Computed values

crystal	symmetry	case	theory	remark	mean atomic volume [Å³/atom]	expt.
zinc-blende GaSb	F-43m	-	DFT (r2SCAN)	-	29	-
NbKSe3	R3m	under an applied pressure of 3 GPa	PET-MAD-S 1.6 (machine-learned potential)	-	26	-
CsCl-type CsBr	Pm-3m	-	DFT (LDA)	-	35	-
tetragonal TiBaO3	-	under an applied pressure of 4 GPa	PET-MAD-S 1.6 (machine-learned potential)	-	13	TiBaO3 (P4mm) at ambient pressure: volume 12.85 Å³/atom (diffraction)
CoSrSi2O6	C2/c	-	PBE+U	-	12	-
SnMgH3	Cmcm	-	DFT (PBEsol)	-	12	-
GeAs2STe3	Imm2	under an applied pressure of 2 GPa	DFT (LDA)	-	25	-
PdCs2C2	P-3m1	under an applied pressure of 2 GPa	PET-OMat-S (machine-learned potential)	-	28	PdCs2C2 (P-3m1) at ambient pressure: volume 29.02 Å³/atom (diffraction)
GaAg3O3	R32	-	SevenNet-0 (machine-learned potential)	-	15	-
SiSn	Cm	-	DFT (PBEsol)	-	27	-
T2-Al2MgC2	-	(0001)-plane biaxial strain: +2.4%	DFT (PBE)	-	12	unstrained Al2MgC2 (P-3m1): volume 11.49 Å³/atom (298 K, diffraction)
Sn3GeSi2N8	Imm2	-0.8% biaxial strain in the (010) plane	DFT (PBEsol)	-	11	-
HfNb2VO8	Cmmm	+0.8% uniaxial strain along [001]	DFT (PBEsol)	-	11	-
Ge5SSe4	R-3m	-	DFT (PBE)	-	22	-
SnZrPb2O6	Amm2	-	DFT (PBEsol)	-	14	-
GeIn2S2Te2	Imm2	-	DFT (PBEsol)	-	25	-
cubic TiPbO3	-	-	DFT (LDA)	-	12	TiPbO3 (P4mm): volume 12.66 Å³/atom (90 K, diffraction)
SnHfTe4	I-4	(001)-plane biaxial strain: -2.4%	CHGNet 0.3.0 (machine-learned potential)	doubtful: it relaxed to a cell whose proportions differ from the given one's by over 8%	41	-
Al5WTi2	Pmm2	-	DFT (PBEsol)	-	15	-
AlGaIn6N8	Pm	(001)-plane biaxial strain: -0.5%	GFN1-xTB (tight binding)	-	16	-
CuCr4VS8	F-43m	+3% biaxial strain in the (001) plane	MACE-MPA-0 (machine-learned potential)	not the ground state	18	-
rock-salt BaSe	Fm-3m	-	DFT (PBEsol)	-	36	volume 35.94 Å³/atom (diffraction)
Ti2LaNaO6	P4/mmm	-	DFT (PBE)	-	12	-
In2ClBr	Amm2	-	DFT (PBEsol)	-	29	-
RbCs	P4/mmm	-	PW91	-	102	-
NiSbTe4	P2/m	+1.6% biaxial strain in the (010) plane	DFT (LDA)	-	27	-
PtTiRb4Cl12	P-3m1	-	DFT (PBEsol)	-	27	-
In2GaP2Bi	P3m1	(0001)-plane biaxial strain: -1.5%	DFT (LDA)	-	26	-
CdGeN2	R3m	under an applied pressure of 12 GPa	DFT (LDA)	-	12	-
Zr3GeO8	Pmmm	-	DFT (PBEsol)	-	12	Zr3GeO8 (I-42m): volume 10.91 Å³/atom (diffraction)
SnTeO4	Cmmm	-	DFT (PBE)	-	14	-
W2S3Te	P-6m2	P3m1 site ordering, fraction of unlike pairs = 15%	PBE+D3(BJ)	-	19	-